crystal  space group  observed  method  mean atomic volume [Å³ per atom]
LiNi4Zn8  I4/mmm  -  r2SCAN  13
titanium oxide Ti$_3$O$_4$  No. 139  -  r2SCAN  10
Sr-Pd-Sn compound Sr$_2$PdSn$_6$  No. 64  -  PBEsol  28
strontium palladium oxide Sr$_2$PdO$_3$  No. 71  volume = 15.05 Å³/atom (diffraction)  r2SCAN  15
Fe-Ir compound FeIr  No. 221  -  r2SCAN  13
LiSi2N3  Cmc21  -  r²SCAN+rVV10  10
titanium niobium oxide Ti$_2$NbO$_6$  No. 136  -  r2SCAN  11
BaGeS$_3$  No. 14  -  r²SCAN+rVV10  27
pyrite-type magnesium dioxide  -  -  r2SCAN  9
cubic perovskite NpBaO$_3$  -  -  r2SCAN  17
CsCl-type burnt lime  -  CaO (Fm-3m): volume = 13.92 Å³/atom (298 K, diffraction)  r²SCAN+rVV10  12
zircon-type gadolinium orthovanadate  -  volume = 13.86 Å³/atom (293 K, diffraction)  r2SCAN  14
Ti$_3$Hf$_2$BN$_4$  No. 12  -  r2SCAN  11
calcite-type gallium orthoborate  -  volume = 8.53 Å³/atom (100 K, diffraction)  r2SCAN  9
cubic pyrochlore calcium pyroniobate  -  volume = 12.56 Å³/atom (diffraction)  r2SCAN  13
lead rhenium oxide PbRe$_2$O$_6$  No. 166  -  r2SCAN  13
Ta-In compound Ta$_3$In  No. 123  -  r²SCAN+rVV10  19
titanium(III) phosphide  No. 194  -  r2SCAN  15
Tm-Fe-Al compound Tm$_6$Fe$_2$Al  No. 71  -  r2SCAN  24
ScCu2Zn4  I4/mmm  -  r2SCAN  14
calcium lutetium oxide Ca$_3$Lu$_4$O$_9$  No. 155  -  r2SCAN  14
zirconium tantalum carbide Zr$_3$TaC$_4$  No. 221  -  r2SCAN  12
dinickel silicide  No. 62  volume = 10.92 Å³/atom (diffraction)  r2SCAN  11
aluminum orthoarsenate  No. 180  AlAsO4 (P3121): volume = 13.61 Å³/atom (173 K, diffraction)  r2SCAN  16
B27 titanium monosilicide  -  -  r2SCAN  15
Sr-Pt-Ga compound SrPtGa  No. 62  -  r2SCAN  22
Ba3Bi2TeO9  P-3c1  volume = 16.41 Å³/atom (diffraction)  r2SCAN  17
CdTeI  C2/m  -  r²SCAN+rVV10  37
Zr3GaC  Pm-3m  -  r2SCAN  18